DFT-HSE06 run on W2RuNi in Pmm2, +1% [001] uniaxial strain finished: average volume per atom = 13.9 A^3/atom
PET-MAD-S 1.6 (machine-learned potential) run on Ge4SeTe3 in Cmmm finished: average volume per atom = 25.6 A^3/atom
DFT-PBEsol run on Sr2GaNbO6 in Fm-3m finished: average volume per atom = 12.2 A^3/atom
HISS run on PdAg in Fddd finished: average volume per atom = 16.3 A^3/atom
HSEsol run on Ga3AlP3N in Pmm2 finished: average volume per atom = 17.2 A^3/atom
DFT-HSE06 run on Ba2TiOS3 in Immm finished: average volume per atom = 22.3 A^3/atom
DFT-r2SCAN run on Gd2Si2O7 in C2/m, +0.75% (100) biaxial strain finished: average volume per atom = 13.6 A^3/atom; vs experimental value: unstrained Gd2Si2O7 (P-1): volume 12.29 Å³/atom (diffraction)
DFT-r2SCAN run on cubic SnTe, +2% (111) biaxial strain finished: average volume per atom = 33.0 A^3/atom; vs experimental value: unstrained SnTe (Fm-3m): volume 31.11 Å³/atom (diffraction)
r2SCAN-L run on NiAs-type AlAs in P63/mmc, +2.4% biaxial strain in the (0001) plane finished: average volume per atom = 18.8 A^3/atom; vs experimental value: unstrained AlAs (F-43m): volume 22.67 Å³/atom (diffraction)
PET-OMAD-S+D3(BJ) (machine-learned potential) run on HfTa2O7 in Pa-3 finished: average volume per atom = 19.1 A^3/atom
PET-OMat-S (machine-learned potential) run on ordered Hg0.4Zn0.6S0.4Te0.6 in R3m finished: average volume per atom = 28.4 A^3/atom
DFT-r2SCAN run on GaIn3BAs5 in Cm finished: average volume per atom = 23.9 A^3/atom
DFT-HSE06 run on Au2SnSb in R-3m, -1.5% (11-20) biaxial strain finished: average volume per atom = 22.9 A^3/atom
PET-MAD-S 1.6 (machine-learned potential) run on CaO in P6_3/mmc finished: average volume per atom = 13.8 A^3/atom; vs experimental value: CaO (Fm-3m): volume 13.91 Å³/atom (diffraction)
DFT-PBEsol run on NbAs in P-6m2 finished: average volume per atom = 17.1 A^3/atom; vs experimental value: NbAs (I41md): volume 17.39 Å³/atom (diffraction)
MS-PBEl run on SbAlPAs in R3m finished: average volume per atom = 27.4 A^3/atom
DFT-HSE06 run on Y2ZnSb4 in P-4m2 finished: average volume per atom = 26.2 A^3/atom
r2SCAN+rVV10 run on LaGa2Si2 in P-3m1 finished: average volume per atom = 21.6 A^3/atom
PET-OMat-S+D3(BJ) (machine-learned potential) run on Al2S3 in I4_1md finished: average volume per atom = 23.2 A^3/atom
PET-MAD-S 1.6 (machine-learned potential) run on KNa2BN2 in I4/mmm finished: average volume per atom = 15.1 A^3/atom
mBEEF run on Cd3SSeTe in Cm finished: average volume per atom = 30.0 A^3/atom
DFT-r2SCAN run on ordered Mg0.25Zn0.75Se0.5Te0.5 in P3m1 finished: average volume per atom = 26.8 A^3/atom
optB88-vdW run on SrCaIr4Ge4 in Cmmm, +1% biaxial strain in the (001) plane finished: average volume per atom = 19.3 A^3/atom
DFT (LDA) run on Rb2KAu3Sb2 in R-3m, at 2 GPa finished: average volume per atom = 27.6 A^3/atom